Computed values

Compound & Space group & System & Theory & Result & measured \\
\hline
K₄CaNi₃F₁₂ & Cmmm & - & PBE+U & length of lattice vector a 8.319 Å; length of lattice vector b 16.60 Å; unit-cell parameter c 4.207 Å & - \\
SnSi₅Ge₆ & C2 & uniaxial strain ε = +1% along [010] & DFT-PBEsol & length of lattice vector a 12.57 Å; length of lattice vector b 5.699 Å; unit-cell parameter c 7.959 Å; crystal density 4.265 g cm⁻³; mean nearest-neighbour distance 2.422 Å; shortest Sn nearest-neighbour distance 2.591 Å & - \\
ordered Ta₀.₅Nb₁.₅CN & Cm & uniaxial strain ε = +2% along [010] & DFT (LDA) & length of lattice vector a 10.67 Å; length of lattice vector b 3.679 Å; unit-cell parameter c 6.208 Å; crystal density 8.555 g cm⁻³; mean nearest-neighbour distance 2.082 Å; shortest C nearest-neighbour distance 2.100 Å & - \\
GdYCo₄B₄ & P4/mmm & - & PBE+U & length of lattice vector a 3.551 Å; unit-cell parameter c 9.529 Å & - \\
ordered Ge₁.₅Si₁.₅N₄ & R3 & under biaxial strain of +0.5% in the (0001) plane & DFT-PBE & length of lattice vector a 9.493 Å; unit-cell parameter c 5.787 Å; crystal density 4.569 g cm⁻³; mean nearest-neighbour distance 1.780 Å; shortest N nearest-neighbour distance 1.745 Å; maximum distance from N to its first-shell neighbors 1.879 Å & - \\
Ti₄CN₃ & Pm3̄m & - & DFT-PBEsol & length of lattice vector a 4.224 Å; crystal density 5.407 g cm⁻³; mean nearest-neighbour distance 2.112 Å; shortest C nearest-neighbour distance 2.112 Å; maximum distance from C to its first-shell neighbors 2.112 Å & - \\
ordered AlAs₀.₅Sb₀.₅ & C222 & uniaxial strain ε = -3% along [100] & DFT-PBEsol & length of lattice vector a 5.752 Å; length of lattice vector b 17.90 Å; unit-cell parameter c 5.985 Å; crystal density 4.052 g cm⁻³; mean nearest-neighbour distance 2.513 Å; shortest Sb nearest-neighbour distance 2.634 Å & - \\
CuS2 & Pa-3 & -1% uniaxial strain along [111] & DFT-r2SCAN & length of lattice vector a 5.774 Å; crystal density 4.404 g cm⁻³; mean nearest-neighbour distance 2.155 Å; shortest Cu nearest-neighbour distance 2.443 Å; maximum distance from Cu to its first-shell neighbors 2.455 Å; average lateral strain 0.256 % & CuS2 (pyrite, Pa-3): a = 5.79 Å (synthesized under high pressure); unstrained CuS2 (pyrite type, Pa-3): density = 4.24 g/cm³ \\
TiVGeSi₃ & C2 & uniaxial strain ε = +0.8% along [001] & DFT-PBE & length of lattice vector a 4.761 Å; length of lattice vector b 8.229 Å; unit-cell parameter c 4.919 Å; crystal density 5.056 g cm⁻³; mean nearest-neighbour distance 2.537 Å; shortest Ti nearest-neighbour distance 2.550 Å & - \\
alpha-hafnium nitride bromide & - & at p = 2 GPa & PBE+D3(BJ) & length of lattice vector a 3.534 Å; length of lattice vector b 4.088 Å; unit-cell parameter c 8.254 Å; crystal density 7.587 g cm⁻³; mean nearest-neighbour distance 2.313 Å; shortest Hf nearest-neighbour distance 2.114 Å & HfNBr (Pmmn): a = 3.561, b = 4.117, c = 8.644 Å (diffraction, on the paper's own axes) \\
Zn₂V₃CoO₈ & Cmc2₁ & - & PBE+U & length of lattice vector a 5.919 Å; length of lattice vector b 10.49 Å; unit-cell parameter c 10.00 Å & - \\
Pb₂SnSe₃ & I4/mmm & at p = 1 GPa & DFT-PBEsol & length of lattice vector a 4.248 Å; unit-cell parameter c 18.03 Å; crystal density 7.859 g cm⁻³; mean nearest-neighbour distance 2.976 Å & - \\